{"compound": "wurtzite gallium nitride", "space_group": "P6₃mc, no. 186", "system": "under biaxial strain of -1% in the (0001) plane", "method": "DFT-r2SCAN", "volume [Å³ per atom]": 11, "measured": "unstrained GaN (P63mc): volume = 11.52 Å³/atom (diffraction)"}
{"compound": "ordered InP₀.₅As₀.₅", "space_group": "R3m, no. 160", "method": "SevenNet-0+D3(BJ) (machine-learned potential)", "remark": "without LO-TO splitting", "highest zone-center phonon [cm⁻¹]": 302}
{"compound": "ordered TiSi₀.₅Ge₀.₅", "space_group": "Pmmm, no. 47", "method": "DFT-PBE", "remark": "doubtful", "density of states at the Fermi level [states/eV per atom]": 0.574}
{"compound": "VWO₄", "space_group": "Cmmm, no. 65", "system": "AFM, alternating (110) planes", "method": "DFT-PBEsol", "remark": "doubtful: it includes the strain energy of another functional's geometry", "energy relative to the ferromagnetic start [meV per V atom]": -41.09}
{"compound": "SnZn₂SiO₆", "space_group": "R3, no. 146", "system": "under biaxial strain of +2% in the (112̄0) plane", "method": "DFT-r2SCAN", "electron effective mass [electron masses]": 0.26}
{"compound": "MgGeNBi", "space_group": "P3m1", "method": "DFT-PBEsol", "density of states within about 0.2 eV of the Fermi level [states/eV per atom]": 0.225, "mean Fermi velocity [10⁵ m/s]": 5.035, "elastic constant C11 [GPa]": 64.15, "elastic constant C12 [GPa]": 14.05, "elastic constant C13 [GPa]": 35.44, "elastic constant C33 [GPa]": 65.30}
{"compound": "In2GaAlN4", "space_group": "P3m1", "system": "+0.5% biaxial strain in the (0001) plane", "method": "DFT-PBE", "calculated band gap [eV]": 0.5}
{"compound": "HfSnGeSi3N8", "space_group": "Pm", "system": "at 3 GPa", "method": "HSE06@PBE", "calculated smallest direct gap [eV]": 3.316}